We ran HSE12s on the (010) surface of MgVO3 [Cmcm] (20.3 Å film) and found that its electron affinity is 3.07 eV.
We ran DFT-PBEsol on a neutral vacant carbon site (site 2 of 2) in Al1 C4 Ru1 Ti6 [P6̄m2] (48-atom cell, from the pure elements) and found that its defect formation energy is 1.73 eV.
When a neutral vacant gallium site (site 3 of 4) in Cu4 Ga8 Y1 [C2/m] (26-atom cell, from the pure elements) is calculated with r2SCAN+rVV10, the defect formation energy is 0.06 eV.
When the (11-20) surface of SrMgAu2Ge2 [P-3m1] (4.4 Å film) is calculated with TM, the work function is 4.00 eV.
We ran SCAN on Cl12 Cs1 I2 Rb1 [R3̄m] and found that its energy of formation is -0.86 eV/atom.
We ran MACE-MPA-0 (machine-learned potential) on a neutral Hg-on-I antisite in Cu2HgI4 [P-42m] (28-atom cell, from the pure elements) and found that its defect formation energy is 1.08 eV.
We ran DFT-HSE06 on Rh2CoAl [P3m1] and found that its calculated band gap is 0.00 eV.
We ran DFT-HSE06 on a (001) film of MgAs2 (about 8 Å thick) and found that its electron affinity is 3.33 eV.
When the (100) surface of Fe3Ni4Ga [I4/mmm] (5.3 Å film) is calculated with DFT-PBEsol, the surface energy is 2.45 J/m2.
When O2 Sn1 Zn1 [Pm] is calculated with r2SCAN+rVV10, the calculated band gap is 1.21 eV.
When an indium-on-copper substitution (site 2 of 2) in famatinite Cu₃SbS₄ (1 in 12) is calculated with SOGGA, the density of states within about 0.4 eV of the Fermi level is 0.364 states/eV per atom.
We ran PET-MAD-S 1.6 (machine-learned potential) on Ga3 Ti2 [P4/m] and found that its volume is 15.5 Å³/atom. When it is measured, the volume is 15.84 Å³/atom (diffraction).